compound; symmetry; case; theory; remark; result; lab value
Na2CO3; P63/mmc; -1.5% biaxial strain in the (0001) plane, other dimensions held; HSE06; -; "calculated minimum direct band gap 5.037 eV; energy relative to the unstrained structure 2.871 meV/atom; average in-plane normal stress (+ tensile, − compressive) -2.569 GPa"; -
hexagonal boron nitride; -; +1% [1-100] uniaxial strain; SCAN; -; calculated minimum direct band gap 4.013 eV; BN (hexagonal (h-BN), P63/mmc): smallest direct gap = 6.4 eV (film, 300 K, photocurrent spectroscopy)
Al3VO7; R3m; -; HSE06; -; "calculated minimum direct band gap 5.057 eV; orientationally averaged effective hole mass (harmonic average) 1.939 m_0"; -
ZrSiO4; I41/amd; +2% biaxial strain in the (110) plane; GLLB-SC; -; calculated minimum direct band gap 8.319 eV; -
Pb3Cd2S5; I4/mmm; +1.5% biaxial strain in the (100) plane; HSE06; -; "calculated minimum direct band gap 1.220 eV; orientationally averaged effective hole mass (harmonic average) 0.253 m_0; energy relative to the unstrained structure 3.664 meV/atom; average in-plane normal stress (+ tensile, − compressive) 1.578 GPa"; -
C10H8N2S; P-1; at p = 1.5 GPa; HSE06+D3(BJ); -; "calculated minimum direct band gap 4.130 eV; orientationally averaged effective hole mass (harmonic average) 2.663 m_0"; -
C5H4N2O3S2; P-1; -; r2SCAN+D3(BJ); -; calculated minimum direct band gap 2.561 eV; -
zinc monoselenide (ZnSe); P4_2/mnm; under biaxial strain of -0.75% in the (100) plane; PBEsol; -; calculated minimum direct band gap 1.405 eV; unstrained ZnSe (F-43m): band gap = 2.7 eV (bulk)
InGa2Sc3N6; Amm2; -; PBEsol; -; calculated minimum direct band gap 0.368 eV; -
Mg3ZnIn2P2N8; P1; in the Mg3ZnGa2P2N8 lattice; r2SCANh; -; calculated minimum direct band gap 3.549 eV; -
alpha-elemental boron; -; +1.6% [11-20] uniaxial strain; HSE03; -; "calculated minimum direct band gap 2.377 eV; orientationally averaged effective hole mass (harmonic average) 0.278 m_0"; "B (amorphous): smallest direct gap = 1.38 eV (film, from spectral dependence of imaginary permittivity, optical constants); unstrained B (β-rhombohedral, R-3m): hole mass = 1.8 m_e"
chalcopyrite CGSe; I-42d; shear strain of +3.6% between the [110] and [001] directions; LDA; doubtful: the gap is so narrow that the bands may be crossed or inverted; calculated minimum direct band gap 0.039 eV; unstrained CuGaSe2 (chalcopyrite, I-42d): band gap = 1.67 eV
Rb2TiBrCl5; I4mm; +2.25% [110] uniaxial strain; LDA; -; calculated minimum direct band gap 1.775 eV; -
Zn3STe2; P3m1; -; HSE12; -; calculated minimum direct band gap 1.547 eV; -
Mo3S2Se4; Cm; +0.75% biaxial strain in the (001) plane; SCAN+rVV10; -; calculated minimum direct band gap 1.535 eV; -
Ca2Sc2O5; Pbam; at 6 GPa; ωB97X; -; calculated minimum direct band gap 10.37 eV; -